Compound, Symmetry, Case, Method, Remark, Result, measured
NbS2, P63/mmc, "neutral S interstitial, 24-atom cell", r2SCAN meta-GGA, doubtful, density of states within about 0.4 eV of the Fermi level 0.407 states/eV per atom, -
SnGe₂SeTe₂, Cm, "indium on the germanium site (site 1 of 2), 1 out of 8", r2SCAN meta-GGA, -, lattice constant a 7.346 Å; lattice constant b 4.191 Å; lattice constant c 10.99 Å; mean distance from the doped site to its 6 nearest neighbours 3.103 Å; change in volume per atom -0.613 %, -
MnP₂SnS₆, C2, "2D sheet, 1L", rev-vdW-DF2, -, net magnetic moment 0.50 μB/atom, -
GeO₂, -, "(101) slab, about 7 Å thick, with selenium in place of the outermost oxygen", DFT-LDA, -, ionization energy 5.45 eV, -
Sr₂Cs₅Sb₃, I4/mmm, "(100)-oriented surface, 11.7-Å-thick slab", AM05, -, ionization energy 1.29 eV, -
Ca₂Sr₂SiGe, Pmn2₁, -, DFT (PBE), -, calculated smallest direct gap 0.431 eV, -
GaInS₃, C2/m, "(110)-oriented surface, 11.0-Å-thick slab", r2SCAN meta-GGA, -, ionization energy 5.74 eV, -
Mg₂CaLi, P4/mmm, "(110)-oriented surface, 7.7-Å-thick slab", PET-MAD-S 1.6 (machine-learned potential), -, surface energy 0.58 J/m2, -
Sc₄AlY₂N₇, C2/m, -, PET-OMAD-S (machine-learned potential), -, bulk modulus 190 GPa, -
AlGa₂P₂As, I4̄m2, "(100)-oriented surface, 7.8-Å-thick slab", DFT (PBEsol), -, ionization energy 5.29 eV, -
MgSbSe₃, R3̄, "2D sheet, 2L", PBE+D3(BJ), -, mean distance to the nearest neighbour 2.561 Å; height between the outermost atoms 10.39 Å; mean spacing of the layers 6.768 Å, -
hcp Co, P63/mmc, "(0001) surface, 15.9 Å film", LDA (VWN), doubtful: it includes the strain energy of another functional's geometry, surface energy 2.80 J/m2, "Co (β (HCP), P63/mmc): mean surface energy = 2.1 J/m²"
GaCaGeH, P3m1, "(112̄0)-oriented surface, 10.4-Å-thick slab", LAK, doubtful: it includes the strain energy of another functional's geometry, surface energy 0.75 J/m2, -
InAl₅As₅P, Cm, -, PET-OMat-S (machine-learned potential), -, volume 23.9 Å³/atom, -
InAlSb2, R3m, "(11-20) surface, 9.1 Å film", PET-OMAD-S+D3(BJ) (machine-learned potential), -, surface energy 0.72 J/m2, -
rutile VO2, P42/mnm, "(100) surface, 11.3 Å film", DFT-LDA, -, density of states within about 0.2 eV of the Fermi level 0.648 states/eV per atom, -
cuprostibite (Cu₂Sb), -, -, PET-OMat-S (machine-learned potential), -, volume 16.5 Å³/atom, volume = 16.28 Å³/atom (diffraction)
ordered Hg₀.₂₅Zn₀.₇₅S, Cm, "(010)-oriented surface, 9.8-Å-thick slab", PBEsol+D3(BJ), -, ionization energy 5.80 eV, -
Mg3Cu5, C222, -, DFT (PBEsol), -, volume 13.7 Å³/atom, -
YAlO3, R-3c, -, r2SCAN meta-GGA, doubtful: the cell is unstable against strain in DFT, elastic constant C44 125.2 GPa; Poisson's ratio (Hill average) 0.266; longitudinal speed of sound in a polycrystal 8.249 km/s; transverse speed of sound in a polycrystal 4.657 km/s; elastic Debye temperature 713.6 K, "YAlO3 (perovskite structure, Pnma): longitudinal speed of sound = 8.12 km/s (polycrystal), transverse speed of sound = 4.57 km/s (polycrystal)"
InAlN2, Pmn21, -, HSE06@PBE, -, calculated widest gap near the Fermi level 2.006 eV; calculated gap between filled and empty levels 2.006 eV, "Al0.5In0.5N (alloy, wurtzite, P63mc): optical gap = 2.56 eV (film, sputtered on sapphire, degenerate n-type 10^20-10^21 cm-3, Burstein-Moss shifted)"
Si, -, -, LAK, -, calculated smallest direct gap 2.963 eV, "smallest direct gap = 3.4 eV (diamond, approximate)"
rock salt ScAs, Fm3̄m, -, DFT-LDA, -, volume 19.3 Å³/atom, volume = 20.39 Å³/atom (diffraction)
ordered Ge₀.₅Si₀.₅O₂, P2₁/c, "(001)-oriented surface, 4.7-Å-thick slab", DFT (PBE), -, electron affinity 5.85 eV, -
beta-Ge₃N₄, -, "(0001)-oriented surface, 6.2-Å-thick slab", PET-OMAD-S (machine-learned potential), -, surface energy 2.03 J/m2, -
Fe₂AsI, P4mm, "2D sheet, 1L", PBE+D3(BJ), -, calculated band gap 0.00 eV, -
hexagonal FeTe, -, "(101̄0)-oriented surface, 7.1-Å-thick slab", DFT-LDA, doubtful: it includes the strain energy of another functional's geometry, surface energy 0.99 J/m2, -
ZrTi2C3, P-3m1, "(10-10) surface, 11.0 Å film", CHGNet 0.3.0 (machine-learned potential), -, surface energy 2.79 J/m2, -
GeSSe, P2/m, "sheet, 2 layers", r2SCAN meta-GGA, doubtful: the gap is so narrow that the bands may be crossed or inverted, calculated smallest direct gap 0.360 eV, -
Al₂B₃P₅, Cm, "(010)-oriented surface, 3.4-Å-thick slab", PET-OMat-S (machine-learned potential), -, surface energy 0.73 J/m2, -
ZnTe, -, "neutral oxygen interstitial defect, 32-atom host supercell, chemical potentials taken from the elemental phases", SevenNet-l3i5 (machine-learned potential), -, formation energy -0.20 eV, -
Sn₆ZnMgO₈, -, 2D sheet, DFT (PBEsol), doubtful, electron affinity 2.81 eV, -